With r2SCAN, harmonic, we obtain for BeThB2O6 (space group Pca21) a softest optical mode frequency at the Γ point (r2SCAN, negative for an unstable mode) of 54 cm-1, a highest q = 0 phonon frequency from the analytic part of the r2SCAN dynamical matrix of 1179 cm-1, a DFT (r2SCAN) frequency of the lowest-lying period-doubling lattice mode (imaginary taken as negative) of 32 cm-1, a largest imaginary phonon frequency (r2SCAN, given as negative, 0 if none) of 0 cm-1, a r²SCAN maximum phonon frequency ω_max of 1203 cm-1 and a ⟨ω_ph⟩ (r2SCAN) of 587 cm-1.
Calculations on the cesium lithium zirconium telluride Cs₂Li₂ZrTe₄ (space group C2/m, monoclinic) with r2SCAN, harmonic yield a softest optical mode frequency at the Γ point (r2SCAN, negative for an unstable mode) of 44 cm-1, a highest q = 0 phonon frequency from the analytic part of the r2SCAN dynamical matrix of 354 cm-1, a DFT (r2SCAN) frequency of the lowest-lying period-doubling lattice mode (imaginary taken as negative) of 23 cm-1, a largest imaginary phonon frequency (r2SCAN, given as negative, 0 if none) of 0 cm-1, a r²SCAN maximum phonon frequency ω_max of 366 cm-1 and a ⟨ω_ph⟩ (r2SCAN) of 133 cm-1.
Calculations on Ag₂GaTe₂Br (space group I-4m2, tetragonal) (element: Ag) with r2SCAN, harmonic yield a softest optical mode frequency at the Γ point (r2SCAN, negative for an unstable mode) of 23 cm-1, a highest q = 0 phonon frequency from the analytic part of the r2SCAN dynamical matrix of 226 cm-1, a DFT (r2SCAN) frequency of the lowest-lying period-doubling lattice mode (imaginary taken as negative) of 15 cm-1, a largest imaginary phonon frequency (r2SCAN, given as negative, 0 if none) of 0 cm-1, a r²SCAN maximum phonon frequency ω_max of 230 cm-1 and a ⟨ω_ph⟩ (r2SCAN) of 102 cm-1.
Calculations on the lithium germanide Li₃Ge (space group Fm-3m, cubic) with r2SCAN, harmonic yield a softest optical mode frequency at the Γ point (r2SCAN, negative for an unstable mode) of 220 cm-1, a highest q = 0 phonon frequency from the analytic part of the r2SCAN dynamical matrix of 398 cm-1, a DFT (r2SCAN) frequency of the lowest-lying period-doubling lattice mode (imaginary taken as negative) of 86 cm-1, a largest imaginary phonon frequency (r2SCAN, given as negative, 0 if none) of 0 cm-1, a r²SCAN maximum phonon frequency ω_max of 433 cm-1 and a ⟨ω_ph⟩ (r2SCAN) of 263 cm-1.
With r2SCAN, harmonic, we obtain for the strontium palladium oxide Sr₂PdO₃ (space group Immm, orthorhombic) a softest optical mode frequency at the Γ point (r2SCAN, negative for an unstable mode) of -89 cm-1, a highest q = 0 phonon frequency from the analytic part of the r2SCAN dynamical matrix of 624 cm-1, a DFT (r2SCAN) frequency of the lowest-lying period-doubling lattice mode (imaginary taken as negative) of -80 cm-1, a largest imaginary phonon frequency (r2SCAN, given as negative, 0 if none) of -89 cm-1 and a r²SCAN maximum phonon frequency ω_max of 748 cm-1.
With r2SCAN, harmonic, we obtain for YbHgSn (space group P63mc) (element: Hg) a softest optical mode frequency at the Γ point (r2SCAN, negative for an unstable mode) of 53 cm-1, a highest q = 0 phonon frequency from the analytic part of the r2SCAN dynamical matrix of 137 cm-1, a DFT (r2SCAN) frequency of the lowest-lying period-doubling lattice mode (imaginary taken as negative) of 24 cm-1, a largest imaginary phonon frequency (r2SCAN, given as negative, 0 if none) of 0 cm-1, a r²SCAN maximum phonon frequency ω_max of 145 cm-1 and a ⟨ω_ph⟩ (r2SCAN) of 84 cm-1.
Calculations on the potassium lithium oxide KLiO (space group P6₃/mmc, hexagonal) with r2SCAN, harmonic yield a softest optical mode frequency at the Γ point (r2SCAN, negative for an unstable mode) of 102 cm-1, a highest q = 0 phonon frequency from the analytic part of the r2SCAN dynamical matrix of 549 cm-1, a DFT (r2SCAN) frequency of the lowest-lying period-doubling lattice mode (imaginary taken as negative) of 67 cm-1, a largest imaginary phonon frequency (r2SCAN, given as negative, 0 if none) of 0 cm-1, a r²SCAN maximum phonon frequency ω_max of 593 cm-1 and a ⟨ω_ph⟩ (r2SCAN) of 280 cm-1.
Calculations on the tantalum nitride Ta₂N₃ (space group P-4m2, tetragonal) with r2SCAN, harmonic yield a softest optical mode frequency at the Γ point (r2SCAN, negative for an unstable mode) of 132 cm-1, a highest q = 0 phonon frequency from the analytic part of the r2SCAN dynamical matrix of 789 cm-1, a DFT (r2SCAN) frequency of the lowest-lying period-doubling lattice mode (imaginary taken as negative) of 82 cm-1, a largest imaginary phonon frequency (r2SCAN, given as negative, 0 if none) of 0 cm-1, a r²SCAN maximum phonon frequency ω_max of 819 cm-1 and a ⟨ω_ph⟩ (r2SCAN) of 417 cm-1.
With r2SCAN, harmonic, we obtain for the strontium palladium hydride SrPdH₃ (space group Pm-3m, cubic) a softest optical mode frequency at the Γ point (r2SCAN, negative for an unstable mode) of 130 cm-1, a highest q = 0 phonon frequency from the analytic part of the r2SCAN dynamical matrix of 1034 cm-1, a DFT (r2SCAN) frequency of the lowest-lying period-doubling lattice mode (imaginary taken as negative) of 93 cm-1, a largest imaginary phonon frequency (r2SCAN, given as negative, 0 if none) of 0 cm-1, a r²SCAN maximum phonon frequency ω_max of 1057 cm-1 and a ⟨ω_ph⟩ (r2SCAN) of 543 cm-1.
Calculations on NaLi3(SO4)2 (space group P-3) with r2SCAN, harmonic yield a softest optical mode frequency at the Γ point (r2SCAN, negative for an unstable mode) of 66 cm-1, a highest q = 0 phonon frequency from the analytic part of the r2SCAN dynamical matrix of 1204 cm-1, a DFT (r2SCAN) frequency of the lowest-lying period-doubling lattice mode (imaginary taken as negative) of 39 cm-1, a largest imaginary phonon frequency (r2SCAN, given as negative, 0 if none) of 0 cm-1, a r²SCAN maximum phonon frequency ω_max of 1270 cm-1 and a ⟨ω_ph⟩ (r2SCAN) of 473 cm-1.
With r2SCAN+rVV10, harmonic, we obtain for the barium strontium bromide BaSrBr₄ (space group Pmc2₁, orthorhombic) (element: Sr) a softest optical mode frequency at the Γ point (r2SCAN, negative for an unstable mode) of 37 cm-1, a highest q = 0 phonon frequency from the analytic part of the r2SCAN dynamical matrix of 149 cm-1, a DFT (r2SCAN) frequency of the lowest-lying period-doubling lattice mode (imaginary taken as negative) of 20 cm-1, a largest imaginary phonon frequency (r2SCAN, given as negative, 0 if none) of 0 cm-1, a r²SCAN maximum phonon frequency ω_max of 182 cm-1 and a ⟨ω_ph⟩ (r2SCAN) of 93 cm-1.
Calculations on LiPt₂Be intermetallic (space group Fm-3m, cubic) with r2SCAN, harmonic yield a softest optical mode frequency at the Γ point (r2SCAN, negative for an unstable mode) of 163 cm-1, a highest q = 0 phonon frequency from the analytic part of the r2SCAN dynamical matrix of 524 cm-1, a DFT (r2SCAN) frequency of the lowest-lying period-doubling lattice mode (imaginary taken as negative) of 95 cm-1, a largest imaginary phonon frequency (r2SCAN, given as negative, 0 if none) of 0 cm-1, a r²SCAN maximum phonon frequency ω_max of 541 cm-1 and a ⟨ω_ph⟩ (r2SCAN) of 280 cm-1.
With r2SCAN+rVV10, harmonic, we obtain for Cs4BaI6 (space group P4/mmm) a softest optical mode frequency at the Γ point (r2SCAN, negative for an unstable mode) of 27 cm-1, a highest q = 0 phonon frequency from the analytic part of the r2SCAN dynamical matrix of 96 cm-1, a DFT (r2SCAN) frequency of the lowest-lying period-doubling lattice mode (imaginary taken as negative) of 10 cm-1, a largest imaginary phonon frequency (r2SCAN, given as negative, 0 if none) of 0 cm-1, a r²SCAN maximum phonon frequency ω_max of 103 cm-1 and a ⟨ω_ph⟩ (r2SCAN) of 58 cm-1.
Calculations on LiCuSe (space group P4/nmm) (element: Cu) with r2SCAN, harmonic yield a softest optical mode frequency at the Γ point (r2SCAN, negative for an unstable mode) of 69 cm-1, a highest q = 0 phonon frequency from the analytic part of the r2SCAN dynamical matrix of 299 cm-1, a DFT (r2SCAN) frequency of the lowest-lying period-doubling lattice mode (imaginary taken as negative) of 36 cm-1, a largest imaginary phonon frequency (r2SCAN, given as negative, 0 if none) of 0 cm-1, a r²SCAN maximum phonon frequency ω_max of 359 cm-1 and a ⟨ω_ph⟩ (r2SCAN) of 160 cm-1.
With r2SCAN+rVV10, harmonic, we obtain for OsTe2 (space group Pnnm) (element: Te) a softest optical mode frequency at the Γ point (r2SCAN, negative for an unstable mode) of 97 cm-1, a highest q = 0 phonon frequency from the analytic part of the r2SCAN dynamical matrix of 233 cm-1, a DFT (r2SCAN) frequency of the lowest-lying period-doubling lattice mode (imaginary taken as negative) of 61 cm-1, a largest imaginary phonon frequency (r2SCAN, given as negative, 0 if none) of 0 cm-1, a r²SCAN maximum phonon frequency ω_max of 243 cm-1 and a ⟨ω_ph⟩ (r2SCAN) of 160 cm-1.
Measurements on Ni(OH)2 (P-3m1) find a highest zone-centre phonon of 3639 cm⁻¹ (powder, 295 K, infrared absorption). With harmonic phonons (r2SCAN, with PBEsol+U's Born charges), we obtain for nickelous hydroxide (space group P4₁2₁2, tetragonal) a softest optical mode frequency at the Γ point (r2SCAN, negative for an unstable mode) of 132 cm-1, a highest q = 0 phonon frequency from the analytic part of the r2SCAN dynamical matrix of 3507 cm-1, a DFT (r2SCAN) frequency of the lowest-lying period-doubling lattice mode (imaginary taken as negative) of 77 cm-1, a largest imaginary phonon frequency (r2SCAN, given as negative, 0 if none) of 0 cm-1, a r²SCAN maximum phonon frequency ω_max of 3565 cm-1 and a ⟨ω_ph⟩ (r2SCAN) of 904 cm-1.
Calculations on ZrSi2-type hafnium disilicide with r2SCAN, harmonic yield a softest optical mode frequency at the Γ point (r2SCAN, negative for an unstable mode) of 112 cm-1, a highest q = 0 phonon frequency from the analytic part of the r2SCAN dynamical matrix of 454 cm-1, a DFT (r2SCAN) frequency of the lowest-lying period-doubling lattice mode (imaginary taken as negative) of 75 cm-1, a largest imaginary phonon frequency (r2SCAN, given as negative, 0 if none) of 0 cm-1, a r²SCAN maximum phonon frequency ω_max of 460 cm-1 and a ⟨ω_ph⟩ (r2SCAN) of 246 cm-1.
Calculations on NbO(PO4) (space group P4/nmm) with r2SCAN, harmonic yield a softest optical mode frequency at the Γ point (r2SCAN, negative for an unstable mode) of 41 cm-1, a highest q = 0 phonon frequency from the analytic part of the r2SCAN dynamical matrix of 1136 cm-1, a DFT (r2SCAN) frequency of the lowest-lying period-doubling lattice mode (imaginary taken as negative) of 56 cm-1, a largest imaginary phonon frequency (r2SCAN, given as negative, 0 if none) of 0 cm-1, a r²SCAN maximum phonon frequency ω_max of 1212 cm-1 and a ⟨ω_ph⟩ (r2SCAN) of 488 cm-1.
With r2SCAN+rVV10, harmonic, we obtain for Nb3Te4 (space group P63/m) (element: Te) a softest optical mode frequency at the Γ point (r2SCAN, negative for an unstable mode) of 53 cm-1, a highest q = 0 phonon frequency from the analytic part of the r2SCAN dynamical matrix of 245 cm-1, a DFT (r2SCAN) frequency of the lowest-lying period-doubling lattice mode (imaginary taken as negative) of 26 cm-1, a largest imaginary phonon frequency (r2SCAN, given as negative, 0 if none) of 0 cm-1, a r²SCAN maximum phonon frequency ω_max of 246 cm-1 and a ⟨ω_ph⟩ (r2SCAN) of 145 cm-1.
With r2SCAN, harmonic, we obtain for NaIrP₂O₇ (space group P-31c, trigonal) (at: M) a softest optical mode frequency at the Γ point (r2SCAN, negative for an unstable mode) of -62 cm-1, a highest q = 0 phonon frequency from the analytic part of the r2SCAN dynamical matrix of 1167 cm-1, a DFT (r2SCAN) frequency of the lowest-lying period-doubling lattice mode (imaginary taken as negative) of -69 cm-1, a largest imaginary phonon frequency (r2SCAN, given as negative, 0 if none) of -69 cm-1, a r²SCAN maximum phonon frequency ω_max of 1216 cm-1 and a r2SCAN minimum phonon frequency at M (imaginary modes shown as negative) of -69 cm-1.
Calculations on HgPb3 (space group Pm-3m) with r2SCAN+rVV10, harmonic yield a softest optical mode frequency at the Γ point (r2SCAN, negative for an unstable mode) of 38 cm-1, a highest q = 0 phonon frequency from the analytic part of the r2SCAN dynamical matrix of 70 cm-1, a DFT (r2SCAN) frequency of the lowest-lying period-doubling lattice mode (imaginary taken as negative) of -16 cm-1, a largest imaginary phonon frequency (r2SCAN, given as negative, 0 if none) of -16 cm-1 and a r²SCAN maximum phonon frequency ω_max of 81 cm-1.
Calculations on the tantalum osmium antimonide TaOsSb (space group F-43m, cubic) (element: Sb) with r2SCAN, harmonic yield a softest optical mode frequency at the Γ point (r2SCAN, negative for an unstable mode) of 160 cm-1, a highest q = 0 phonon frequency from the analytic part of the r2SCAN dynamical matrix of 200 cm-1, a DFT (r2SCAN) frequency of the lowest-lying period-doubling lattice mode (imaginary taken as negative) of 96 cm-1, a largest imaginary phonon frequency (r2SCAN, given as negative, 0 if none) of 0 cm-1, a r²SCAN maximum phonon frequency ω_max of 247 cm-1 and a ⟨ω_ph⟩ (r2SCAN) of 158 cm-1.
With r2SCAN, harmonic, we obtain for the lutetium silver magnesium sulfide LuAgMgS₃ (space group P3m1, trigonal) a softest optical mode frequency at the Γ point (r2SCAN, negative for an unstable mode) of 12 cm-1, a highest q = 0 phonon frequency from the analytic part of the r2SCAN dynamical matrix of 351 cm-1, a DFT (r2SCAN) frequency of the lowest-lying period-doubling lattice mode (imaginary taken as negative) of 7 cm-1, a largest imaginary phonon frequency (r2SCAN, given as negative, 0 if none) of 0 cm-1, a r²SCAN maximum phonon frequency ω_max of 359 cm-1 and a ⟨ω_ph⟩ (r2SCAN) of 178 cm-1.
Calculations on YNiSi (space group P-6m2) with r2SCAN, harmonic yield a softest optical mode frequency at the Γ point (r2SCAN, negative for an unstable mode) of 131 cm-1, a highest q = 0 phonon frequency from the analytic part of the r2SCAN dynamical matrix of 366 cm-1, a DFT (r2SCAN) frequency of the lowest-lying period-doubling lattice mode (imaginary taken as negative) of 84 cm-1, a largest imaginary phonon frequency (r2SCAN, given as negative, 0 if none) of 0 cm-1, a r²SCAN maximum phonon frequency ω_max of 368 cm-1 and a ⟨ω_ph⟩ (r2SCAN) of 190 cm-1.
Calculations on Zr6OsBi2 (space group P-62m) (at: A) with r2SCAN, harmonic yield a softest optical mode frequency at the Γ point (r2SCAN, negative for an unstable mode) of 69 cm-1, a highest q = 0 phonon frequency from the analytic part of the r2SCAN dynamical matrix of 221 cm-1, a DFT (r2SCAN) frequency of the lowest-lying period-doubling lattice mode (imaginary taken as negative) of -30 cm-1, a largest imaginary phonon frequency (r2SCAN, given as negative, 0 if none) of -30 cm-1, a r²SCAN maximum phonon frequency ω_max of 221 cm-1 and a lowest phonon at A (negative if imaginary) by r2SCAN of -30 cm⁻¹.
Calculations on Sc2Ta4O2Se11 (space group P-1) with r2SCAN+rVV10, harmonic yield a softest optical mode frequency at the Γ point (r2SCAN, negative for an unstable mode) of 21 cm-1, a highest q = 0 phonon frequency from the analytic part of the r2SCAN dynamical matrix of 852 cm-1, a DFT (r2SCAN) frequency of the lowest-lying period-doubling lattice mode (imaginary taken as negative) of 12 cm-1, a largest imaginary phonon frequency (r2SCAN, given as negative, 0 if none) of 0 cm-1, a maximum phonon frequency (dispersion-corrected r2SCAN) of 858 cm-1 and a ⟨ω_ph⟩ (r2SCAN) of 180 cm-1.
With r2SCAN, harmonic, we obtain for wurtzite lanthanum mononitride a softest optical mode frequency at the Γ point (r2SCAN, negative for an unstable mode) of 94 cm-1, a highest q = 0 phonon frequency from the analytic part of the r2SCAN dynamical matrix of 388 cm-1, a DFT (r2SCAN) frequency of the lowest-lying period-doubling lattice mode (imaginary taken as negative) of 56 cm-1, a largest imaginary phonon frequency (r2SCAN, given as negative, 0 if none) of 0 cm-1, a r²SCAN maximum phonon frequency ω_max of 540 cm-1 and a ⟨ω_ph⟩ (r2SCAN) of 240 cm-1.
With r2SCAN, harmonic, we obtain for PdBe₃ intermetallic (space group I4/mmm, tetragonal) a softest optical mode frequency at the Γ point (r2SCAN, negative for an unstable mode) of 154 cm-1, a highest q = 0 phonon frequency from the analytic part of the r2SCAN dynamical matrix of 511 cm-1, a DFT (r2SCAN) frequency of the lowest-lying period-doubling lattice mode (imaginary taken as negative) of -100 cm-1, a largest imaginary phonon frequency (r2SCAN, given as negative, 0 if none) of -100 cm-1 and a r²SCAN maximum phonon frequency ω_max of 564 cm-1.
Calculations on the rubidium silver tantalum selenide RbAg₂TaSe₄ (space group Ama2, orthorhombic) (element: Rb) with r2SCAN+rVV10, harmonic yield a softest optical mode frequency at the Γ point (r2SCAN, negative for an unstable mode) of 23 cm-1, a highest q = 0 phonon frequency from the analytic part of the r2SCAN dynamical matrix of 280 cm-1, a DFT (r2SCAN) frequency of the lowest-lying period-doubling lattice mode (imaginary taken as negative) of -18 cm-1, a largest imaginary phonon frequency (r2SCAN, given as negative, 0 if none) of -18 cm-1 and a r²SCAN maximum phonon frequency ω_max of 285 cm-1.
With r2SCAN+rVV10, harmonic, we obtain for ZnGa₂GeN₄ (space group Pmn2₁, orthorhombic) (element: Ge) a softest optical mode frequency at the Γ point (r2SCAN, negative for an unstable mode) of 133 cm-1, a highest q = 0 phonon frequency from the analytic part of the r2SCAN dynamical matrix of 758 cm-1, a DFT (r2SCAN) frequency of the lowest-lying period-doubling lattice mode (imaginary taken as negative) of 99 cm-1, a largest imaginary phonon frequency (r2SCAN, given as negative, 0 if none) of 0 cm-1, a r²SCAN maximum phonon frequency ω_max of 798 cm-1 and a ⟨ω_ph⟩ (r2SCAN) of 422 cm-1.
Calculations on the platinum indium antimonide Pt₂InSb (space group P-6m2, hexagonal) with r2SCAN, harmonic yield a softest optical mode frequency at the Γ point (r2SCAN, negative for an unstable mode) of 76 cm-1, a highest q = 0 phonon frequency from the analytic part of the r2SCAN dynamical matrix of 183 cm-1, a DFT (r2SCAN) frequency of the lowest-lying period-doubling lattice mode (imaginary taken as negative) of 47 cm-1, a largest imaginary phonon frequency (r2SCAN, given as negative, 0 if none) of 0 cm-1, a r²SCAN maximum phonon frequency ω_max of 197 cm-1 and a ⟨ω_ph⟩ (r2SCAN) of 114 cm-1.
Calculations on Li₃Sc(BO₃)₂ (space group C2, monoclinic) with r2SCAN, harmonic yield a softest optical mode frequency at the Γ point (r2SCAN, negative for an unstable mode) of 67 cm-1, a highest q = 0 phonon frequency from the analytic part of the r2SCAN dynamical matrix of 1246 cm-1, a DFT (r2SCAN) frequency of the lowest-lying period-doubling lattice mode (imaginary taken as negative) of -14 cm-1 and a r²SCAN maximum phonon frequency ω_max of 1409 cm-1.